DFT results

At the PBEsol level, NaH₆PO₆ (space group P2₁2₁2₁) (at 5 GPa) shows an atomic volume of 8.2 Å³ per atom. Experiment gives NaH6PO6 (P212121) at ambient pressure a volume of 9.77 Å³/atom (diffraction).
According to MS1, ordered Mg₀.₅Cd₀.₅S₀.₅Te₀.₅ (space group R3m) has an atomic volume of 29.2 Å³ per atom.